Computed values

1. GaIn5Sb6 (space group Pm): revTPSS (remark: doubtful: it includes the strain energy of another functional's geometry) heat of formation -0.03 eV per atom
2. TiSnSi8C10 (space group R3m): GGA-PBEsol heat of formation -0.04 eV per atom
3. rhombohedral Ni3C: LDA (remark: doubtful: it includes the strain energy of another functional's geometry) heat of formation 0.01 eV per atom [experiment: Ni3C (hexagonal, R-3c): formation enthalpy = 36 kJ/mol (298 K)]
4. Ga3InAs2Sb2 (space group Pm): PET-OMAD-S (machine-learned potential) heat of formation -0.17 eV per atom
5. Na9Sb2P (space group Immm): GGA-PBEsol heat of formation -0.37 eV per atom
6. MoReS4 (space group Pmma): PBE+D3(BJ) heat of formation -0.71 eV per atom
7. ThSiO4 (space group I41/amd): LAK heat of formation -3.73 eV per atom [experiment: formation enthalpy = -2118 kJ/mol (by oxide melt solution calorimetry)]
8. Pd2LaSb2 (space group P4/nmm): PET-OMAD-S (machine-learned potential) heat of formation -0.89 eV per atom
9. BiSbSeTe2 (space group R3m): PBE+D3(BJ) heat of formation -0.25 eV per atom
10. Nb3TaC4 (space group R-3m): r²SCAN (remark: doubtful: it includes the strain energy of another functional's geometry) heat of formation -0.70 eV per atom
11. NaSi2N3 (space group Cmc2_1): GGA-PBEsol heat of formation -1.18 eV per atom
12. Hf2TiCN2 (space group Imm2): GGA-PBE heat of formation -1.50 eV per atom
13. AlScInYN4 (space group Cm): GGA-PBEsol heat of formation -1.12 eV per atom
14. CaMgCo4S8 (space group F-43m): PET-OMat-S (machine-learned potential) heat of formation -0.66 eV per atom
15. SnMg2 (space group P-62m): AM05 (remark: doubtful: it includes the strain energy of another functional's geometry) heat of formation -0.08 eV per atom [experiment: SnMg2 (antifluorite, Fm-3m): formation enthalpy = -76.57 kJ/mol (300 K)]
16. Ir2TiWO8 (space group Immm): GGA-PBEsol heat of formation -1.71 eV per atom
17. SnGeCSi5 (space group Cm): LDA (remark: doubtful: it includes the strain energy of another functional's geometry) heat of formation 0.28 eV per atom
18. Pb2PF (space group R-3m): GGA-PBEsol (remark: doubtful: it includes the strain energy of another functional's geometry) heat of formation -0.79 eV per atom
19. CuO (space group P4_2/mmc): PBE+D3(BJ) (remark: doubtful: it includes the strain energy of another functional's geometry) heat of formation -0.56 eV per atom [experiment: CuO (tenorite, C2/c): formation enthalpy = -157.3 kJ/mol (298 K)]
20. NbMo2VO8 (space group Pmmm): GGA-PBEsol (remark: doubtful) heat of formation -2.25 eV per atom
21. Nb3CN2 (space group I4/mmm): GGA-PBE (remark: doubtful: it includes the strain energy of another functional's geometry) heat of formation -0.91 eV per atom
22. YScAl2O6 (space group R3): r2SCAN+rVV10 heat of formation -3.51 eV per atom
23. InGa2Al3P5N (space group Cm): GGA-PBEsol heat of formation -0.43 eV per atom
24. InS (space group R3m), 2D sheet, 1 layer: PET-MAD-S 1.6+D3(BJ) (machine-learned potential) heat of formation -0.70 eV per atom
25. WSeTe (space group R3m), 2D sheet, 1 layer: r2SCAN+D3(BJ) heat of formation -0.22 eV per atom
26. Pb3GeSi8 (space group Cm): r²SCAN (remark: doubtful: it includes the strain energy of another functional's geometry) heat of formation 0.28 eV per atom
27. Al5NiPt2Ru2 (space group P4mm): MACE-MPA-0 (machine-learned potential) heat of formation -0.80 eV per atom
28. Ba2ZrTiO6 (space group P4/mmm): revPBE (remark: doubtful: it includes the strain energy of another functional's geometry) heat of formation -2.98 eV per atom
29. ZnCdBe2Te2Se2 (space group Cm): GGA-PBEsol heat of formation -0.48 eV per atom
30. Ni4GeSi3 (space group Pm): GGA-PBEsol heat of formation -0.53 eV per atom
31. AlZnMn2 (space group P4/mmm): LDA (remark: doubtful: it includes the strain energy of another functional's geometry) heat of formation -0.09 eV per atom
32. RuNi3GeSi (space group Pmn2_1): MACE-MPA-0 (machine-learned potential) heat of formation -0.38 eV per atom